DFT results

AlMg2Pt (P63/mmc) by DFT-r2SCAN -> net magnetization 0.00 Bohr magnetons per atom
(100) C2N2S2Sr surface (C2/c) by DFT-r2SCAN -> γ_surf 0.18 J m-2
MnP-type PtGe (Pnma) by DFT-PBEsol -> shear modulus 62 GPa, elastic modulus 166 GPa
NaCl-type BaO by HSE06 (on a learned potential's structures, which DFT didn't relax again where its forces were small, with any size correction from that potential's own relaxations, and in HSE06's lattice) -> activation energy for oxygen migration by the vacancy mechanism along the most favourable path, calculated with HSE06 0.80 eV
(100) Co6FeZn3 surface (P21/m) by RPBE -> RPBE ΔE_ads(*H) -0.34 eV, RPBE adsorption energy of OH -0.31 eV, ΔE_H* − ΔE_OH* from RPBE -0.04 eV
(100) antiperovskite InNNi3 surface by RPBE -> RPBE adsorption energy of CO -1.24 eV
hexagonal Pt2Si by DFT-r2SCAN -> V/N 14.6 Å³/atom [expt.: Pt2Si (I4/mmm): volume = 15.49 Å³/atom (diffraction)]
CaInZn2 (P63/mmc) by DFT-r2SCAN -> calculated density 5.51 g/cm^3, energy relative to the most stable decomposition products 214 meV/atom, E_coh 2.04 eV per atom, electronic density of states at the Fermi level N(EF) 0.26 per eV per atom
LaMg2Pd (Cmcm) by DFT-r2SCAN -> formation enthalpy -0.54 eV per atom
(11-20) hcp Mg surface (P63/mmc) by DFT-r2SCAN -> γ_surf 0.80 J m-2 [expt.: Mg (P63/mmc): mean surface energy = 0.79 J/m²]
BaFe12O19 (P63/mmc) by r2SCAN+U -> V/N 11.0 Å³/atom [expt.: volume = 10.55 Å³/atom (diffraction)]
AsCuMn (Pnma), Li_i defect by DFT-r2SCAN -> volume change on inserting one Li atom 17.7 Å^3, difference in total cell magnetic moment (with minus without one interstitial Li atom) 1 Bohr magnetons
Al2Cu2S3Se (C2) by DD-r2SCANH with spin-orbit coupling -> calculated band-gap energy 3.21 eV
La3Pd2Cu3 (Cmcm) by r2SCAN+rVV10 -> net magnetization 0.00 Bohr magnetons per atom
Fe4Ni5 (P4/mmm) by DFT-r2SCAN -> largest atomic magnetic moment 3.04 Bohr magnetons, magnetization 1.77 T, magnitude of the spin polarization at the Fermi level 45 %, energy advantage of parallel spin alignment over the best alternative arrangement 105 meV per magnetic atom
beta-Al2O4Sr (P63), Na_i defect by a hydrogen-like model (on r2SCAN's band mass) (remark: a hydrogen-like estimate) -> donor CTL below the CB minimum 0.06 eV, trap depth of the deepest defect level, relative to the nearest band edge 0.06 eV
L12 Pt3Y by DFT-r2SCAN -> calculated band-gap energy 0.00 eV
K2Te2Zn (Ibam), neutral V_Zn defect by DFT-r2SCAN -> ΔM_tot per vacancy 0.00 Bohr magnetons
F6FePd (R-3) by r2SCAN+U -> calculated density 4.55 g/cm^3, energy relative to the most stable decomposition products 45 meV/atom
(015) AlMg4 surface (Immm) by r2SCAN+rVV10 -> E_vac − EF 3.83 eV
Sr7Pb3N2 (I4/mmm) by DFT-HSE06 -> calculated band-gap energy 0.00 eV
IrNb9Se20 (P-1) by r2SCAN+rVV10 -> V/N 22.3 Å³/atom
Cs2Ga2Sb2O7 (P-3m1), start: HSE06 by GW (G₀W₀@HSE06) -> calculated band-gap energy 6.16 eV
Se4SnZr (Imm2) by r2SCAN+rVV10 -> calculated density 5.49 g/cm^3, energy relative to the most stable decomposition products 58 meV/atom, E_coh 4.32 eV per atom
Nb3S3Se (P63/m) by r2SCAN+rVV10 -> specific surface energy of the easiest face in its most favourable termination 0.50 J m-2, electron work function for the energetically most favorable surface orientation and termination 5.05 eV
SSc3Se2 (Immm) by r2SCAN+rVV10 -> B0 93 GPa
Cu8Hg3RhSe8Si4Te8 (C2) by r2SCAN+rVV10 -> calculated density 6.37 g/cm^3, energy relative to the most stable decomposition products 93 meV/atom, E_coh 3.38 eV per atom, electronic density of states at the Fermi level N(EF) 0.13 per eV per atom
Mo5OsTa6 (Immm) by r2SCAN+rVV10 -> B0 258 GPa
LuO3V perovskite by r2SCANh -> V/N 10.9 Å³/atom
Ruddlesden-Popper Mn2NdO7Sr2 by DFT-r2SCAN -> shear modulus 90 GPa, elastic modulus 228 GPa
(0001) Au12Cu6Li surface (R-3) by DFT-r2SCAN -> E_vac − EF 4.93 eV
AlCNSi (Pmn21) by HSE06+D3 -> V/N 10.1 Å³/atom